Computed values

Na2H2OTe (space group Pm), -2% uniaxial strain along [010]
functional: HSE06@PBE
calculated bandgap energy: 2.24 eV

GeSi5 (space group No. 10), at 2 GPa
functional: Tersoff (force field)
remark: without LO-TO splitting
highest optical phonon frequency at Γ: 545 1/cm

hcp Rh (space group P63/mmc)
functional: PET-OMat-S (machine-learned potential)
V/N: 14.1 Å³/atom
expt.: Rh (Fm-3m): volume 13.75 Å³/atom (diffraction)

Mg4HfSnSi2N8 (space group No. 1)
functional: PET-OMat-S (machine-learned potential)
lowest zone-center optical phonon frequency (negative if imaginary): 118.2 1/cm

HfZrSiGeO8 (space group No. 119), +1.2% biaxial strain in the (001) plane
functional: GGA-PBE
calculated minimum direct energy gap: 4.668 eV

NbWS2Se2 (space group No. 187), +3% uniaxial strain along [11-20], other dimensions held
functional: PBE+D3(BJ)
mean distance to the closest neighbouring atom: 2.498 angstrom
minimum first-shell coordination distance d_min of Nb: 2.564 angstrom
distance from Nb to its farthest first-shell neighbor: 2.579 angstrom

WSSe, sheet, +1.6% biaxial strain in its plane
functional: r2SCAN meta-GGA
mean distance to the closest neighbouring atom: 2.467 angstrom
out-of-plane distance between the outermost atoms: 3.187 angstrom
minimum first-shell coordination distance d_min of W: 2.430 angstrom
distance from W to its farthest first-shell neighbor: 2.539 angstrom

lanthanum yttrium oxide (space group No. 156)
functional: SCAN
electron effective mass: 1.00 m_0

DyFe6Ge6 (space group No. 63)
functional: GGA-PBE
V/N: 14.2 Å³/atom

Zr2N2ClBr, ultrathin sheet
functional: GGA-PBE
calculated bandgap energy: 1.78 eV

ordered Hf0.5Ti0.5Si2 (space group No. 38), -1.5% uniaxial strain along [001], other dimensions held
functional: GGA-PBE
remark: doubtful: the average over energy may be far from the value at the Fermi level itself, and can even change the other way
density of electronic states g(E) within roughly 0.2 eV on either side of the Fermi level: 0.240 states/eV per atom

C15 RbBi2, +2% biaxial strain in the (001) plane
functional: GGA-PBEsol
remark: doubtful: the k-mesh, or the interpolation on it, may be too coarse
density of electronic states g(E) within roughly 0.2 eV on either side of the Fermi level: 0.653 states/eV per atom